| compound | space group | system | functional | unit cell dimension a [Å] | c-axis length [Å] | density [g/cm³] | mean distance to the closest neighbouring atom [Å] | minimum distance from Te to its nearest neighbors [Å] | maximum first-shell Te–neighbour separation r_max [Å] | lab value |
|---|---|---|---|---|---|---|---|---|---|---|
| tetradymite-type Sb2SeTe2 | R-3m | +1.5% biaxial strain in the (0001) plane | PBE+D3(BJ) | 4.251 | 28.83 | 6.380 | 3.001 | 2.999 | 2.999 | unstrained Sb2SeTe2 (rhombohedral tetradymite, R-3m): a = 4.178, c = 29.896 Å (300 K, hexagonal setting, powder XRD) |